DFT results

| formula | space group | system | method | result | measured |
|---|---|---|---|---|---|
| Mn3CoSi4 | R3 | - | r²SCAN | max. atomic moment 2.11 μB; μ_0M_s 0.79 T; modulus of the electron spin polarization P(EF) 57 %; ferromagnetic stabilization energy relative to the lowest competing magnetic order 34 meV per magnetic atom | - |
| Au3In20CrSe32 | Fmm2 | - | r2SCAN+rVV10 | K0 32 GPa | - |
| KMgCl3 (potassium magnesium chloride) | Pnma | - | r2SCAN+rVV10 | average volume per atom 23.4 A^3/atom | - |
| MgCd2O3 | Cmc21 | - | HSE | calculated lowest direct bandgap 2.26 eV; calculated band gap including spin-orbit coupling 2.25 eV; calculated density 5.63 g/cc; E_compound − E_competing phases 39 meV atom⁻¹ | - |
| LiAg3In | P21/m | - | r²SCAN | calculated Eg 0.00 eV | - |
| Li5AlSi2O8 (010) surface | Pc | - | r2SCAN+rVV10 | E_vac − E_VBM (semilocal DFT) 6.39 eV; χ (semilocal DFT) 0.61 eV | - |
| Zr5CuBi3 | P63/mcm | interstitial H | r2SCAN+rVV10 | interstitial hydrogen binding energy 0.32 eV; excess volume of the cell with one added H atom over the pristine cell 2.5 Å³; net cell magnetic moment change ΔM for one added H atom 0.00 μB | - |
| α-gallium germanium telluride | - | - | r2SCAN+rVV10 | calculated density 5.38 g/cc; E_compound − E_competing phases -3 meV atom⁻¹; crystal binding energy relative to isolated atoms 3.47 eV/atom | density 5.3 g/cm³ (rhombohedral, directly measured, below X-ray density) |
| layered lithium niobite | - | - | r2SCAN+rVV10 | average volume per atom 9.4 A^3/atom | volume 9.66 Å³/atom (diffraction) |
| Nb4GaGeC2 | P-6m2 | - | r²SCAN | calculated density 7.75 g/cc; E_compound − E_competing phases 21 meV atom⁻¹; crystal binding energy relative to isolated atoms 6.55 eV/atom; total density of states (TDOS) at EF 0.34 per eV per atom | - |
| Hf3Ge2 (201) surface | P4/mbm | - | r²SCAN | E_vac − EF 4.28 eV | - |
| Fe5Ga3Si2 | Cmcm | - | r²SCAN | energy cost of the most favourable interchange of two atoms of different species 0.26 eV | - |